{"compound": "SiSSe", "system": "2D slab, two layers, turned 180°, Se over Si", "method": "r2SCAN+D3(BJ)", "remark": "doubtful", "IP [eV]": 6.27}
{"compound": "orthorhombic Co3Ni", "space_group": "Imm2", "method": "SevenNet-l3i5 (machine-learned potential)", "formation energy per atom [eV atom⁻¹]": -0.03}
{"compound": "trigonal Cu2ScGaO4", "space_group": "P-3m1", "system": "1 + 1 superlattice", "method": "PBEsol", "Debye temperature derived from elastic moduli [K]": 449.2}
{"compound": "tetragonal ZrTaCN", "space_group": "P4/mmm", "method": "LAK", "density of states within about 0.4 eV of the Fermi energy [states/eV per atom]": 0.307}
{"compound": "monoclinic ordered Ta0.5Nb0.5Sb2", "space_group": "P2/m", "system": "1 + 1 superlattice", "method": "r2SCAN+rVV10", "remark": "doubtful: it includes the strain energy of another functional's geometry", "formation energy per atom [eV atom⁻¹]": -0.26}
{"compound": "hafnium(IV) selenide", "system": "2D slab, two layers, turned 180°, Se over Se", "method": "PBE+D3(BJ)", "computed VBM–CBM gap [eV]": 0.38}
{"compound": "cubic lanthanum titanium trioxide", "space_group": "Pm-3m", "method": "vdW-DF-cx", "density of states within about 0.4 eV of the Fermi energy [states/eV per atom]": 0.443}
{"compound": "platinum(IV) selenide", "system": "2D slab, two layers, parallel, Se over Pt", "method": "PBE+D3(BJ)", "a-axis length [Å]": 3.707, "average nearest-neighbor distance ⟨dNN⟩ [Å]": 2.516, "vertical distance between the top and bottom atoms [Å]": 8.221, "center-to-center interlayer distance [Å]": 5.571}
{"compound": "cubic disilver oxide", "space_group": "Fm-3m", "method": "PBEsol", "formation energy per atom [eV atom⁻¹]": 0.24, "experiment": "Ag2O (cubic, Pn-3m): formation enthalpy = -31 kJ/mol, or -0.107 eV/atom (298 K)"}
{"compound": "TiSe2", "system": "sheet, two layers, parallel, Se over Ti", "method": "optB88-vdW", "work function [eV]": 5.58}
{"compound": "trigonal WMoS2Te2", "space_group": "P3m1", "method": "HSE06@PBE", "computed VBM–CBM gap [eV]": 0.79}
{"compound": "tungsten(IV) telluride", "system": "2D slab, two layers, parallel, Te over a hollow", "method": "rev-vdW-DF2", "remark": "doubtful", "IP [eV]": 4.90}
{"compound": "orthorhombic ordered Sn0.25Ge0.75", "space_group": "Pmn21", "method": "PBE", "formation energy per atom [eV atom⁻¹]": 0.05}
{"compound": "wurtzite aluminium arsenide", "space_group": "P63mc", "method": "PBEsol", "mass density [g/cm^3]": 3.685, "a-axis length [Å]": 4.011, "unit cell dimension c [Å]": 6.591, "mean Al–neighbor distance (4 nearest neighbors) [Å]": 2.461, "experiment": "AlAs (zincblende, F-43m): density = 3.717 g/cm³ (300 K)"}
{"compound": "Pt3Se4Te2", "system": "2D slab, two layers, parallel, Se over Te", "method": "PBE+D3(BJ)", "bilayer binding energy [J/m^2]": 0.813}
{"compound": "trigonal WMoSe2TeS", "space_group": "P3m1", "system": "1 + 1 superlattice", "method": "HSE06@PBE", "computed VBM–CBM gap [eV]": 1.00}
{"compound": "tungsten(IV) sulfide", "system": "2D slab, two layers, turned 180°, S over a hollow", "method": "PBE+D3(BJ)", "computed min. direct gap [eV]": 1.913}
{"compound": "orthorhombic MnFe3Ni3Co", "space_group": "Pmm2", "system": "2 + 2 superlattice", "method": "PBEsol", "density of states within about 0.4 eV of the Fermi energy [states/eV per atom]": 1.206, "spin polarisation in the vicinity of the Fermi level [%]": -29.79, "largest local magnetic moment (spin contribution) [Bohr magnetons]": 2.825}
{"compound": "HfSTe", "system": "sheet, two layers, parallel, Te over Hf", "method": "LDA", "density of states within about 0.2 eV of the Fermi energy [states/eV per atom]": 0.234}
{"compound": "monoclinic AlGaNP", "space_group": "Pm", "system": "1 + 1 superlattice", "method": "PBE", "cell volume per atom [Å³/atom]": 15.7}
{"compound": "trigonal FeHgSb2", "space_group": "P-3m1", "method": "PBEsol", "cell volume per atom [Å³/atom]": 21.5}
{"compound": "orthorhombic PbTiN2", "space_group": "Ima2", "method": "PBEsol0", "computed VBM–CBM gap [eV]": 3.26}
{"compound": "NbW", "space_group": "P4/mmm", "system": "3 + 3 superlattice", "method": "PW91", "density of states within about 0.4 eV of the Fermi energy [states/eV per atom]": 0.664}
{"compound": "orthorhombic Ta3AsP2", "space_group": "Imm2", "method": "PBE", "computed VBM–CBM gap [eV]": 0.00}
{"compound": "BiSbSe3", "system": "2D slab", "method": "PBEsol+D3", "computed min. direct gap [eV]": 1.127}
{"compound": "tetragonal strontium dioxide", "space_group": "I4/mmm", "method": "PBEsol", "cell volume per atom [Å³/atom]": 13.6, "experiment": "volume = 13.76 Å³/atom (diffraction)"}
{"compound": "orthorhombic AlGaPAs", "space_group": "Pmm2", "system": "3 + 3 superlattice", "method": "PBEsol", "mh* (harmonic average over directions) [m₀]": 0.221}
{"compound": "ZrTi2VSi2Ge2", "space_group": "Pmm2", "system": "1 + 1 superlattice", "method": "PBEsol", "mass density [g/cm^3]": 5.978, "average nearest-neighbor distance ⟨dNN⟩ [Å]": 2.561, "a-axis length [Å]": 3.637, "lattice parameter b [Å]": 4.445, "unit cell dimension c [Å]": 7.548, "mean Si–neighbor distance (12 nearest neighbors) [Å]": 2.771}
{"compound": "InGaN2", "space_group": "Cm", "method": "r2SCAN", "computed VBM–CBM gap [eV]": 0.70, "experiment": "In0.5Ga0.5N (alloy, wurtzite, P63mc): band gap = 1.75 eV (film, 295 K, optical absorption)"}
{"compound": "monoclinic CoNiGeSi", "space_group": "Pm", "system": "2 + 2 superlattice", "method": "PBE", "density of states within about 0.4 eV of the Fermi energy [states/eV per atom]": 0.460}
{"compound": "ZrSSe", "system": "2D slab", "method": "PBE+D3(BJ)", "IP [eV]": 5.80}
{"compound": "wurtzite ZnO", "space_group": "P63mc", "method": "PBEsol+D3(BJ)", "mh* (harmonic average over directions) [m₀]": 0.374, "experiment": "hole mass = 0.59 m_e (wurtzite)"}